1. GeSi3 (P3m1): PET-OMAD-S (machine-learned potential) modulus of rigidity (Hill average) 47.81 GPa, isotropic Young's modulus in the Voigt–Reuss–Hill (VRH) scheme 120.1 GPa, single-crystal elastic constant C11 149.2 GPa, single-crystal elastic constant C12 54.89 GPa, single-crystal elastic constant C13 37.75 GPa, single-crystal elastic constant C33 180.1 GPa
2. wurtzite lithium iodide: DFT-PBEsol modulus of rigidity (Hill average) 4.54 GPa, isotropic Young's modulus in the Voigt–Reuss–Hill (VRH) scheme 12.46 GPa, energy relative to the rock-salt phase 9.84 meV/atom, VRH Poisson's ratio 0.371, vL (polycrystal) 2.518 km/s [lab value: LiI (Fm-3m): Poisson's ratio = 0.264 (single crystal, 300 K), longitudinal speed of sound = 2.85 km/s (298 K); LiI (NaCl structure, Fm-3m): shear modulus = 10.89 GPa (polycrystal, 298 K, Voigt-Reuss-Hill average of single-crystal constants, from single-crystal elastic constants), Young's modulus = 27.45 GPa (polycrystal, 298 K, Voigt-Reuss-Hill average of single-crystal constants, from single-crystal elastic constants)]
3. half-Heusler NiSbSc: DFT-PBEsol modulus of rigidity (Hill average) 72.72 GPa, isotropic Young's modulus in the Voigt–Reuss–Hill (VRH) scheme 180.2 GPa, single-crystal elastic constant C11 217.5 GPa, single-crystal elastic constant C12 63.68 GPa, single-crystal elastic constant C44 70.05 GPa, VRH Poisson's ratio 0.239
4. CNNbTi (P4/mmm): MACE-MPA-0 (machine-learned potential) modulus of rigidity (Hill average) 174.3 GPa, isotropic Young's modulus in the Voigt–Reuss–Hill (VRH) scheme 436.9 GPa, single-crystal elastic constant C11 507.3 GPa, single-crystal elastic constant C12 255.3 GPa, single-crystal elastic constant C13 111.7 GPa, single-crystal elastic constant C33 685.5 GPa [lab value: CNNbTi (alloy, Fm-3m): Young's modulus = 460 GPa (sound velocity)]
5. w-BN (P63mc), -1.2% biaxial strain in the (10-10) plane: DFT-PBEsol modulus of rigidity (Hill average) 404.7 GPa, isotropic Young's modulus in the Voigt–Reuss–Hill (VRH) scheme 917.5 GPa, strain energy 5.722 meV/atom, mean in-plane normal stress in the tension-positive convention -13.15 GPa, VRH Poisson's ratio 0.134 [lab value: BN (cubic, F-43m): Poisson's ratio = 0.121 (298 K, isotropic aggregate average from single-crystal elastic constants); BN (hexagonal, P63/mmc): Young's modulus = 33.9 GPa (ceramic, 297 K, hot-pressed, 97% BN, perpendicular to molding pressure); unstrained BN (cubic, F-43m): shear modulus = 405 GPa (polycrystal, 298 K, binderless sintered, grain size 2-12 um)]
6. rock-salt rubidium fluoride (Fm-3m): DFT-PBE modulus of rigidity (Hill average) 13.33 GPa, isotropic Young's modulus in the Voigt–Reuss–Hill (VRH) scheme 34.01 GPa, single-crystal elastic constant C11 50.53 GPa, single-crystal elastic constant C12 12.61 GPa, single-crystal elastic constant C44 10.50 GPa, VRH Poisson's ratio 0.276 [lab value: shear modulus = 12.84 GPa (rock salt, 295 K, Hill average of single-crystal constants, ultrasonic pulse), Young's modulus = 33.35 GPa (NaCl structure, polycrystal, 298 K, Voigt-Reuss-Hill average of single-crystal constants, from single-crystal elastic constants), C11 = 55.2 GPa (NaCl type, single crystal, 298 K), C12 = 13.95 GPa (300 K), C44 = 9.3 GPa (NaCl type, single crystal, 298 K), Poisson's ratio = 0.276 (298.15 K)]
7. YPS4 (yttrium thiophosphate) (I-4): PET-OMat-S+D3(BJ) (machine-learned potential) modulus of rigidity (Hill average) 16.65 GPa, isotropic Young's modulus in the Voigt–Reuss–Hill (VRH) scheme 41.99 GPa, single-crystal elastic constant C11 62.75 GPa, single-crystal elastic constant C12 17.91 GPa, single-crystal elastic constant C13 19.54 GPa, single-crystal elastic constant C33 34.35 GPa
8. GePdRu (F-43m): PET-OMat-S (machine-learned potential) modulus of rigidity (Hill average) 53.64 GPa, isotropic Young's modulus in the Voigt–Reuss–Hill (VRH) scheme 145.7 GPa, single-crystal elastic constant C11 238.8 GPa, single-crystal elastic constant C12 161.8 GPa, single-crystal elastic constant C13 113.5 GPa, single-crystal elastic constant C33 287.9 GPa
9. In4P3As (I-42m): GFN1-xTB (tight binding) modulus of rigidity (Hill average) 22.67 GPa, isotropic Young's modulus in the Voigt–Reuss–Hill (VRH) scheme 60.79 GPa, single-crystal elastic constant C11 83.97 GPa, single-crystal elastic constant C12 53.27 GPa, single-crystal elastic constant C13 53.35 GPa, single-crystal elastic constant C33 83.74 GPa
10. Al2As2GaP (I-4m2): PET-OMAD-S (machine-learned potential) modulus of rigidity (Hill average) 38.05 GPa, isotropic Young's modulus in the Voigt–Reuss–Hill (VRH) scheme 96.84 GPa, single-crystal elastic constant C11 130.3 GPa, single-crystal elastic constant C12 29.33 GPa, single-crystal elastic constant C13 53.98 GPa, single-crystal elastic constant C33 103.5 GPa
11. anatase titanium dioxide, external pressure of 2.5 GPa: PET-OMAD-S (machine-learned potential) modulus of rigidity (Hill average) 55.88 GPa, isotropic Young's modulus in the Voigt–Reuss–Hill (VRH) scheme 153.3 GPa, single-crystal elastic constant C11 380.4 GPa, single-crystal elastic constant C12 148.0 GPa, single-crystal elastic constant C13 156.1 GPa, single-crystal elastic constant C33 203.6 GPa [lab value: TiO2 (tetragonal) at ambient pressure: shear modulus = 113 GPa (polycrystal, 293 K), Young's modulus = 283 GPa]
12. zinc-blende beryllium sulfide (F-43m): DFT-PBEsol modulus of rigidity (Hill average) 66.10 GPa, isotropic Young's modulus in the Voigt–Reuss–Hill (VRH) scheme 161.5 GPa, single-crystal elastic constant C11 159.8 GPa, single-crystal elastic constant C12 65.33 GPa, single-crystal elastic constant C44 82.79 GPa, max. Γ phonon freq. (computed cell) 661.5 1/cm
13. C4Ta2TiV (P4/mmm): MACE-MPA-0 (machine-learned potential) modulus of rigidity (Hill average) 214.9 GPa, isotropic Young's modulus in the Voigt–Reuss–Hill (VRH) scheme 529.5 GPa, single-crystal elastic constant C11 697.9 GPa, single-crystal elastic constant C12 149.7 GPa, single-crystal elastic constant C13 137.2 GPa, single-crystal elastic constant C33 721.5 GPa
14. ScAl2N3 (I-4m2), -1% uniaxial strain along [110]: DFT-PBEsol modulus of rigidity (Hill average) 68.78 GPa, isotropic Young's modulus in the Voigt–Reuss–Hill (VRH) scheme 183.1 GPa, strain energy 0.417 meV/atom, axial stress under uniaxial loading (tensile positive) -1.098 GPa, VRH Poisson's ratio 0.331
15. NWZr (P3m1), in the ZrWC lattice: PET-OMat-S (machine-learned potential) modulus of rigidity (Hill average) 77.50 GPa, isotropic Young's modulus in the Voigt–Reuss–Hill (VRH) scheme 204.5 GPa, single-crystal elastic constant C11 319.8 GPa, single-crystal elastic constant C12 95.88 GPa, single-crystal elastic constant C13 134.5 GPa, single-crystal elastic constant C33 331.8 GPa
16. zinc-blende cadmium sulfide, +1% (111) biaxial strain: DFT-PBEsol modulus of rigidity (Hill average) 17.93 GPa, isotropic Young's modulus in the Voigt–Reuss–Hill (VRH) scheme 48.78 GPa, strain energy 1.529 meV/atom, mean in-plane normal stress in the tension-positive convention 1.033 GPa, VRH Poisson's ratio 0.360 [lab value: unstrained CdS (P63mc): Young's modulus = 45 GPa, Poisson's ratio = 0.38; unstrained CdS (hexagonal, P63mc): shear modulus = 15 GPa (polycrystal, 293 K)]
17. GaInN2 (R-3m): DFT-PBEsol modulus of rigidity (Hill average) 91.82 GPa, isotropic Young's modulus in the Voigt–Reuss–Hill (VRH) scheme 238.8 GPa, single-crystal elastic constant C11 327.0 GPa, single-crystal elastic constant C12 169.2 GPa, single-crystal elastic constant C13 96.69 GPa
18. sulvanite Cu3NbTe4: PET-OMAD-S (machine-learned potential) modulus of rigidity (Hill average) 17.95 GPa, isotropic Young's modulus in the Voigt–Reuss–Hill (VRH) scheme 45.84 GPa, single-crystal elastic constant C11 60.05 GPa, single-crystal elastic constant C12 21.27 GPa, single-crystal elastic constant C44 17.05 GPa, VRH Poisson's ratio 0.277
19. AgAlCu2 (P-3m1): PET-MAD-S 1.6 (machine-learned potential) modulus of rigidity (Hill average) 48.08 GPa, isotropic Young's modulus in the Voigt–Reuss–Hill (VRH) scheme 126.3 GPa, single-crystal elastic constant C11 178.2 GPa, single-crystal elastic constant C12 94.18 GPa, single-crystal elastic constant C13 63.60 GPa, single-crystal elastic constant C33 219.1 GPa
20. BGeLiS4 (I-4): PET-OMat-S+D3(BJ) (machine-learned potential) modulus of rigidity (Hill average) 23.07 GPa, isotropic Young's modulus in the Voigt–Reuss–Hill (VRH) scheme 59.31 GPa, single-crystal elastic constant C11 77.59 GPa, single-crystal elastic constant C12 17.56 GPa, single-crystal elastic constant C13 40.50 GPa, single-crystal elastic constant C33 64.03 GPa
21. Co4HfScSi4 (Cmmm): PET-OMAD-S (machine-learned potential) modulus of rigidity (Hill average) 99.01 GPa, isotropic Young's modulus in the Voigt–Reuss–Hill (VRH) scheme 250.2 GPa, max. Γ phonon freq. (computed cell) 513.5 1/cm, mixing energy relative to ScCo2Si2 and HfCo2Si2 in the I4/mmm structure -1.684 meV/atom, VRH Poisson's ratio 0.263, vL (polycrystal) 6.521 km/s
22. AlF6Ga (R-3): PET-OMAD-S (machine-learned potential) modulus of rigidity (Hill average) 50.78 GPa, isotropic Young's modulus in the Voigt–Reuss–Hill (VRH) scheme 103.3 GPa, max. Γ phonon freq. (computed cell) 662.8 1/cm, mixing energy relative to AlF3 and GaF3 in the R-3c structure 5.736 meV/atom, VRH Poisson's ratio 0.017, vL (polycrystal) 5.202 km/s
23. Ge3Si (P-4m2), -3% (001) biaxial strain: DFT-PBEsol modulus of rigidity (Hill average) 51.01 GPa, isotropic Young's modulus in the Voigt–Reuss–Hill (VRH) scheme 128.2 GPa, single-crystal elastic constant C11 170.7 GPa, single-crystal elastic constant C12 34.92 GPa, single-crystal elastic constant C13 57.75 GPa, single-crystal elastic constant C33 149.1 GPa
24. B1 calcium selenide: DFT-PBEsol modulus of rigidity (Hill average) 35.06 GPa, isotropic Young's modulus in the Voigt–Reuss–Hill (VRH) scheme 86.02 GPa, single-crystal elastic constant C11 119.7 GPa, single-crystal elastic constant C12 18.90 GPa, single-crystal elastic constant C44 27.41 GPa